DFT results

Task: estimate the PBEsol result for Nb3TaAl4O16 (Immm, orthorhombic).
Answer: formation energy -2.91 eV/atom

Q: What does PBEsol give for In2NiO4 spinel?
A: The volume is 12.6 Å³/atom.

Q: What does LDA give for a (001)-oriented surface of NaCl-type GdSb (d_slab = 9.2 Å)?
A: The mean distance to the nearest neighbour is 3.022 Å, the distance between the film's outermost nuclei is 6.260 Å and the shortest distance between two atoms is 2.981 Å.

Q: What does PBE give for a (110)-oriented surface of Re2TaTi (Fm-3m, cubic) (d_slab = 8.9 Å)?
A: The density of states within about 0.2 eV of the Fermi level is 0.865 states/eV per atom.

Task: estimate the PBE+D3(BJ) result for SbNbN2Cl2 (R3m).
Answer: shear modulus (Hill average) 16.78 GPa, Young's modulus (Hill average) 44.74 GPa, elastic constant C11 102.6 GPa, elastic constant C12 44.27 GPa, elastic constant C13 29.38 GPa and elastic constant C33 41.86 GPa

Q: What does AM05 give for LaSc2GaO6 (R3)?
A: The hole mass (harmonic mean over directions) is 1.764 m_e.

Task: estimate the LAK result for neutral interstitial O in TiZrBa2O6 (P4mm, tetragonal) (vs. pure elements, 30 atoms/cell) (remark: doubtful: it includes the strain energy of another functional's geometry).
Answer: formation energy 1.75 eV

Q: What does r2SCAN+rVV10 give for 1T-TiTe2?
A: The density of states within about 0.2 eV of the Fermi level is 0.403 states/eV per atom and the mean Fermi velocity is 4.736 10⁵ m/s.

Task: estimate the HSE06 result for a neutral Si vacancy (site 2 of 5) in SnSi5C6 (P3m1) (48-atom cell) (remark: doubtful: the moment doesn't fit the electron count, so bands are partly filled on this k-mesh).
Answer: computed widest gap near the Fermi level 0.329 eV, computed gap between filled and empty levels 0.000 eV, net spin moment of the cell 1.01 μB and largest spin moment on one atom 0.357 μB

Task: estimate the r²SCAN result for Sb-site Sn (site 4 of 5) in In6AsSb5 (P3m1, trigonal) (20% Sn-doped).
Answer: computed gap between filled and empty levels 0.000 eV

Task: estimate the LDA result for a (110)-oriented surface of periclase (MgO) (d_slab = 7.5 Å).
Answer: ionization potential 4.98 eV
As measured, MgO (Fm-3m) has an ionisation energy of 6.7 eV (MIES).

Q: What does HSE06@PBE give for AlGa4P5 (Imm2, orthorhombic)?
A: The computed band gap is 2.30 eV.

Q: What does r2SCAN+rVV10 give for O-site N in anatase-type ZrO2 (site fraction 1/20)?
A: The net spin moment of the cell is 1 μB and the largest spin moment on one atom is 0.642 μB.

Task: estimate the PBE+D3(BJ) result for a sheet of InSbSTe2 (R3m) (1 layer).
Answer: formation energy -0.14 eV/atom

Q: What does LDA give for a (010)-oriented surface of Y2InSc2N5 (Immm, orthorhombic) (d_slab = 9.3 Å) (remark: doubtful: it includes the strain energy of another functional's geometry)?
A: The surface energy is 1.23 J/m2.

Task: estimate the r²SCAN result for the (11-20) surface of Al3NPAs (P3m1) (3.7 Å film).
Answer: surface energy 0.34 J/m2

Q: What does PBE give for a 2D slab of Ge2SSe (P21/m, monoclinic) (3-layer stack)?
A: The computed band gap is 1.11 eV.
As measured, bulk Ge2SSe (alloy, Pnma) has a band gap of 1.38 eV (polarised absorption and photoreflectance).

Q: What does PBE give for a (0001)-oriented surface of α-quartz GeO2 (P3221, trigonal) (d_slab = 9.6 Å)?
A: The computed band gap is 3.47 eV.
Experimentally, bulk GeO2 (hexagonal, quartz type, P3121) has a band gap of 6.6 eV.

Task: estimate the PBEsol result for the (100) surface of Ti2GeSi3 (C2) (4.2 Å film).
Answer: mean distance to the nearest neighbour 2.468 Å, distance between the film's outermost nuclei 2.458 Å and shortest distance between two atoms 2.411 Å

Task: estimate the r²SCAN result for HfTiO4 (P2/c).
Answer: formation energy -3.55 eV/atom
Measurements on HfTiO4 (orthorhombic alpha-PbO2 type, disordered, Pbcn) find a formation enthalpy of -2034 kJ/mol (powder, 298 K, oxide-melt solution calorimetry with tabulated oxide enthalpies).

Task: estimate the PBE result for rock-salt PbTe (Fm-3m).
Answer: computed widest gap near the Fermi level 0.801 eV and computed gap between filled and empty levels 0.801 eV
In experiments on PbTe (Fm-3m), the band gap is 0.29 eV (powder, diffuse reflectance).

Q: What does revTPSS give for a 2D slab of GeBi2Se2Te2 (R3m, rhombohedral) (1L) (remark: doubtful)?
A: The electron affinity is 4.20 eV.

Q: What does PBEsol give for Al2PAs (R3m)?
A: The electron effective mass is 0.31 m_e.

Q: What does PW91 give for a (11-20)-oriented surface of PdMnTe2 (P-3m1, trigonal) (d_slab = 6.2 Å) (remark: doubtful: it includes the strain energy of another functional's geometry)?
A: The surface energy is 0.51 J/m2.

Q: What does r²SCAN give for TiMo3S8 (P-6m2)?
A: The density of states within about 0.4 eV of the Fermi level is 0.128 states/eV per atom.

Q: What does rev-vdW-DF2 give for a 2D slab of CrCuTe2 (P-4m2, tetragonal) (1L)?
A: The magnetic moment is 0.75 μB/atom.

Task: estimate the LDA result for a neutral H interstitial in Ti5Ge3 (P63/mcm) (32-atom cell).
Answer: density of states within about 0.4 eV of the Fermi level 0.737 states/eV per atom

Q: What does PBEsol give for a neutral Al-on-As antisite defect (site 3 of 6) in AlGa4InAs6 (P3m1, trigonal) (vs. pure elements, 36 atoms/cell)?
A: The formation energy is 2.35 eV.

Task: estimate the LDA result for neutral interstitial Nb in W2Nb2S7Se (P3m1, trigonal) (36-atom supercell) (remark: doubtful: the average over energy may be far from the value at the Fermi level itself, and can even change the other way).
Answer: density of states within about 0.4 eV of the Fermi level 0.531 states/eV per atom

Task: estimate the PET-OMAD-S (machine-learned potential) result for a (11-20)-oriented surface of GaIn2P3 (P3m1, trigonal) (d_slab = 4.1 Å).
Answer: surface energy 0.59 J/m2

Task: estimate the PBEsol result for a (11-20)-oriented surface of GaInLi3 (R3m, rhombohedral) (d_slab = 4.5 Å).
Answer: surface energy 0.70 J/m2

Q: What does WC give for a (11-20)-oriented surface of rhombohedral Bi (R-3m, rhombohedral) (d_slab = 9.2 Å)?
A: The work function is 3.90 eV.
Experimentally, Bi (α-As type, R-3m) has a work function of 4.3 eV.